[GGA-PBEsol] AlLaLi2O4 (I-42m) (remark: doubtful): directionally averaged hole effective mass (harmonic mean) = 2.655 mₑ
[revTPSS] Ag2CuMo2 (I4mm): mean density of states in a window of roughly ±0.2 eV centred on EF = 0.694 states/eV per atom
[r2SCAN meta-GGA] NaCuC2 (P4/mmm), -1% biaxial strain in the (110) plane: unit-cell parameter a = 3.714 angstrom, unit cell dimension c = 4.864 angstrom, crystal density = 2.737 g/cm3, mean distance to the closest neighbouring atom = 1.743 angstrom, smallest first-neighbour distance of carbon = 1.240 angstrom, longest C bond length in the first coordination shell = 1.240 angstrom; vs measured: unstrained NaCuC2 (P4/mmm): a = 3.766 Å (X-ray powder diffraction)
[MS0] BrCsF2 (R-3m), under biaxial strain of +1.5% in the (0001) plane, other dimensions fixed: strain energy per atom = 0.365 meV per atom, average in-plane normal stress (+ tensile, − compressive) = 0.456 GPa
[GGA-PBEsol] MnP-type NiSi, -3% uniaxial deformation along [001], cell otherwise fixed: total EPC strength λ = 0.204, electron mean free path (EMFP) at 300 K = 16.51 nm
[MACE-MPA-0 (machine-learned potential)] SiTiV (P4/nmm), -2% uniaxial deformation along [100] (remark: without LO-TO splitting): highest phonon wavenumber at q = 0 (without LO–TO splitting) = 374 cm⁻¹
[r2SCAN meta-GGA] Cl3Cs2Tl (Immm) (remark: without LO-TO splitting): highest phonon wavenumber at q = 0 (without LO–TO splitting) = 129 cm⁻¹
[PET-OMat-S (machine-learned potential)] Cs2Rb2NaLi3S4 (Fmm2): modulus of rigidity (Hill average) = 12.24 GPa, isotropic Young's modulus in the Voigt–Reuss–Hill (VRH) scheme = 30.48 GPa, isotropic Poisson ratio (VRH) = 0.245, speed of sound (longitudinal, polycrystalline) = 3.396 km/s, aggregate shear-wave velocity VS = 1.973 km/s, ΘD (elastic) = 217.8 K
[MACE-MPA-0+D3(BJ) (machine-learned potential)] Cl3GeH4N (R3), pressure: 2 GPa (remark: without LO-TO splitting): highest phonon wavenumber at q = 0 (without LO–TO splitting) = 3307 cm⁻¹
[r2SCAN meta-GGA] SiW (P2_13): isotropic Poisson ratio (VRH) = 0.252, speed of sound (longitudinal, polycrystalline) = 6.039 km/s, aggregate shear-wave velocity VS = 3.477 km/s, ΘD (elastic) = 472.8 K
[HSE06 hybrid DFT] V2MoMn (F-43m): formation enthalpy = 0.3 eV atom⁻¹
[vdW-DF-cx] Pt4S3Se7Sn (P3m1): volume per atom = 20 Å³/atom
[r2SCAN meta-GGA] H6IrPbRb (P3m1), lattice parameters set to KPbIrH6 values: mean distance to the closest neighbouring atom = 1.874 angstrom, average Rb-site bond length (9 nearest neighbors) = 2.767 angstrom
[AM05] OTa (P4/nmm), -1.2% uniaxial deformation along [001]: mean density of states in a window of roughly ±0.2 eV centred on EF = 0.571 states/eV per atom, Fermi-surface average of vF = 4.538 10⁵ m/s, strain energy per atom = 1.608 meV per atom, σ (uniaxial, tension positive) = -4.252 GPa
[r2SCAN meta-GGA] HgZn3SeTe3 (Pmm2), +1.12% shear strain between [100] and [010]: lowest optical phonon frequency at Γ (imaginary shown as negative) = 27.16 cm⁻¹
[mTASK] Cd2MgTe4Zn (Cm): calculated energy gap = 2.5 eV
[PET-OMat-S (machine-learned potential)] CdCu2GeS3Se (P1): volume per atom = 21 Å³/atom
[SevenNet-0 (machine-learned potential)] AlZn3Zr2 (Pmm2): formation enthalpy = -0.4 eV atom⁻¹
[DFT-LDA] GaAs (P42/mnm), +2.4% biaxial strain in the (001) plane: lowest optical phonon frequency at Γ (imaginary shown as negative) = 16.82 cm⁻¹
[GGA-PBEsol] Fe5Ga (Cmmm), +1.6% biaxial strain in the (001) plane, other dimensions held (remark: without LO-TO splitting): highest phonon wavenumber at q = 0 (without LO–TO splitting) = 302 cm⁻¹
[HSE06+BSE] AgBr2Cs (R-3m): binding energy of the lowest zero-momentum exciton = 0.710 eV, n_BSE(589 nm) = 2.044
[GGA-PBEsol] Ag2Te4ZnZr (I-4): electron band mass = 0.48 mₑ
[WC] CsI4K2Rb (P2/m), pressure: 4 GPa: calculated energy gap = 4.1 eV
[PBEsol+SOC] rock-salt HfC (Fm-3m): mean density of states in a window of roughly ±0.2 eV centred on EF = 0.137 states/eV per atom
[PBEsol+DMFT] Mn2GaSi (Cmmm): largest paramagnetic-state d-shell local moment at long times = 1.803 Bohr magnetons, instantaneous d-shell moment (maximum over sites) = 2.494 Bohr magnetons
[AM05] MgSTe4Zn4 (I-4): volume per atom = 28 Å³/atom
[LAK] GeSn (Cm) (remark: doubtful: it includes the strain energy of another functional's geometry): formation enthalpy = 0.3 eV atom⁻¹
[vdW-DF-C09] HgMgO2 (R-3m), +1.2% uniaxial deformation along [0001]: volume per atom = 13 Å³/atom
[AM05] MgSiTe4Tl2 (I-42m), -3% uniaxial deformation along [100]: volume per atom = 31 Å³/atom
[GGA-PBEsol] Bi4CdGe2Zn (I-4): mean density of states in a window of roughly ±0.2 eV centred on EF = 0.132 states/eV per atom
[r2SCAN-L] MnRhPtSn (F-43m): formation enthalpy = -0.4 eV atom⁻¹
[PET-OMat-S (machine-learned potential)] Cu2GaGeLa2 (P-6m2): modulus of rigidity (Hill average) = 20.97 GPa, isotropic Young's modulus in the Voigt–Reuss–Hill (VRH) scheme = 56.80 GPa, elastic stiffness coefficient c11 = 108.7 GPa, elastic stiffness coefficient c12 = 59.98 GPa, elastic stiffness coefficient c13 = 49.55 GPa, elastic stiffness coefficient c33 = 70.42 GPa